Simulation summary

With PBEsol, we obtain for Al5GaN5P (P3m1, No. 156) an electronic density of states near the Fermi level (within about 0.4 eV) of 0.082 states/eV per atom.
With optB88-vdW, we obtain for Ta2W3Re (Cmm2) an electronic density of states near the Fermi level (within about 0.2 eV) of 0.541 states/eV per atom.
Calculations on HS (P6_3mc, No. 186) with r2SCAN (remark: doubtful: it includes the strain energy of another functional's geometry) yield a ΔE relative to P41212 of 441.0 meV atom⁻¹.
With PBEsol, we obtain for hafnium oxide (Pca2_1, No. 29) (+2.4% isotropic strain within the (010) plane) (remark: without LO-TO splitting) a highest optical phonon frequency at Γ of 730 cm⁻¹. As measured, unstrained HfO2 (P21/c) has a highest zone-centre phonon of 773 cm⁻¹ (Raman scattering).
Calculations on a 2D form of Al4Se3S with PBEsol yield a heat of formation of -0.71 eV atom⁻¹.
With PBEsol, we obtain for CdO (Fm-3m) (+1.6% uniaxial strain along [110]) an energy relative to the unstrained structure of 1.261 meV atom⁻¹ and a longitudinal stress in uniaxial tension (+) or compression (−) of 1.930 GPa.
Calculations on BiSn (Fm-3m, No. 225) with PBEsol yield an average volume per atom of 30.5 Å³/atom.
With GW (G0W0 from PBE), we obtain for GaInAsP (Pmm2, No. 25) a computed band gap E_g of 0.81 eV.
Calculations on tin ditelluride (Fd-3m, No. 227) (-3% isotropic strain within the (001) plane) with r2SCAN (remark: doubtful: it includes the strain energy of another functional's geometry) yield an energy relative to the unstrained structure of 21.96 meV atom⁻¹.
Calculations on alpha-tin with PBEsol yield a calculated density of 5.625 g/cm^3, a mean nearest-neighbour (NN) spacing of 2.834 Å, an a of 6.545 Å and an average of the 4 shortest interatomic distances from the Sn site of 2.834 Å. As measured, Sn (Fd-3m) has a density of 5.75 g/cm³ (gray tin) and a = 6.47 Å (α, gray, diamond cubic, 291 K).
Calculations on Al2CuNi (Cmmm, No. 65) with SevenNet-l3i5 (machine-learned potential) yield a heat of formation of -0.33 eV atom⁻¹.
With HSE06@PBE, we obtain for a 2D form of HfSSe an IP of 6.20 eV.
With optB88-vdW, we obtain for PtFe2Ru (P4/mmm, No. 123) (-0.5% isotropic strain within the (001) plane) a computed band gap E_g of 0.00 eV.
With EAM (force field), we obtain for PtAgMo6 (Pm-3, No. 200) an average volume per atom of 16.3 Å³/atom.
Calculations on HfZrFeAl (F-43m) with PBEsol yield a computed band gap E_g of 0.00 eV.
With RPBE, we obtain for spinel tricobalt tetrasulfide a lowest optical-branch frequency at the BZ center (negative for an imaginary mode) of 121.0 cm⁻¹.
With PBEsol, we obtain for Sn2CuAu (P-3m1, No. 164) (uniaxial [0001] strain of +3%) an a of 4.190 Å, a c lattice constant of 5.407 Å, a calculated density of 10.06 g/cm^3, a mean nearest-neighbour (NN) spacing of 2.708 Å, a shortest center-to-vertex distance in the Sn coordination polyhedron of 2.713 Å and a maximum distance from Sn to its first-shell neighbors of 2.834 Å. Measurements on unstrained Sn2CuAu (P-3m1) find a = 4.26, c = 5.269 Å (single crystal, X-ray diffraction).
With MACE-MPA-0 (machine-learned potential), we obtain for SiSn (Fm-3m) (-1.5% biaxial strain in the (001) plane) a lowest optical-branch frequency at the BZ center (negative for an imaginary mode) of 156.4 cm⁻¹.
Calculations on Ni2CoMgC (P4/mmm, No. 123) (strained +3% in shear between [100] and [001]) with PBE yield a density of states at the Fermi level of 0.693 states/eV per atom.
With PBE, we obtain for GaZnYO4 (R3m, No. 160) (-1.6% isotropic strain within the (10-10) plane) an energy relative to the unstrained structure of 4.442 meV atom⁻¹ and a ⟨σ_∥⟩ (tension positive) of -3.529 GPa.
Calculations on Ni11Co3As4P3 (P-6, No. 174) with PBE yield an a of 9.407 Å and a c lattice constant of 3.297 Å.
With PBE, we obtain for B1 yttrium nitride a ν (Hill average) of 0.201, a v_L (polycrystal) of 7.458 km s⁻¹, a polycrystalline shear wave velocity of 4.562 km s⁻¹ and a Debye temperature derived from elastic moduli of 609.9 K.
Calculations on chromium silicon telluride (R-3, No. 148) with r2SCANh yield a magnetization M of 0.60 Bohr magnetons per atom. As measured, it has a saturation moment per atom of 0.572 μB (single crystal, 2 K, SQUID magnetometry).
Calculations on c-boron nitride (uniaxial [110] strain of -1.2%) with HSE06 yield a computed lowest direct band-gap energy E_dir of 10.39 eV. Experimentally, BN (hexagonal (h-BN), P63/mmc) has a smallest direct gap of 6.4 eV (film, 300 K, photocurrent spectroscopy).